Task: estimate the HSEsol result for alpha-copper(I) gallium oxide.
Answer: calculated direct band gap 3.94 eV
Experimentally, CuGaO2 (Pna21) has an optical gap of 1.47 eV (at an unstated temperature, by diffuse reflectance, on a powder).

Q: What does RPBE give for Cu3Au-type Pd3Sn?
A: The lattice parameter along the a axis is 4.075 angstrom.
Experimentally, it has a = 3.976 Å (single crystal, powder X-ray diffraction).

Task: estimate the SCAN result for CsCl-type YIr.
Answer: lattice parameter along the a axis 3.397 angstrom
When YIr (Pm-3m) is measured, a = 3.4 Å (diffraction).

Q: What does revPBE give for rock salt strontium monoselenide in #225?
A: The calculated direct band gap is 2.89 eV.
Measurements on it find a smallest direct gap of 4.47 eV (NaCl type, single crystal, 2 K, direct gap at X point).

Task: estimate the vdW-DF3-opt2 result for tetraiodosilane in #205.
Answer: lattice parameter along the a axis 11.722 angstrom
In experiments on SiI4 (Pa-3), a = 12.01 Å (cubic).

Q: What does r2SCANh give for W10O29 in #10?
A: The spin moment at the W site is 0.00 Bohr magnetons.

Q: What does BLYP give for rock-salt YbS in Fm-3m (remark: the same as its TO mode, since it is a metal in this method)?
A: The zone-centre longitudinal optic mode frequency is 184 cm⁻¹.
In experiments on it, the zone-centre LO phonon is 276 cm⁻¹ (77 K, IR).

Q: What does LAK give for FeB-type titanium monosilicide?
A: The E_f is -0.72 eV per atom.
Experiment gives TiSi (Pnma) a formation enthalpy of -39.2 kcal/mol (298 K).

Task: estimate the revPBE+D3 result for malayaite (CaSnSiO5).
Answer: cell volume per atom 12.3 Å³ per atom
As measured, it has a volume of 12.13 Å³/atom (300 K, diffraction).

Q: What does r2SCAN+D4 give for PbTaSe2 in #187?
A: The E_f is -0.78 eV per atom.

Task: estimate the evGW0 result for rhombohedral BiI3 in R-3 (on the r2SCAN+rVV10 structure).
Answer: calculated direct band gap 3.73 eV
Experimentally, it has a smallest direct gap of 1.96 eV (single crystal, spectroscopic ellipsometry).

Task: estimate the rev-vdW-DF2 result for LaAgSb2 in #129.
Answer: E_f -0.76 eV per atom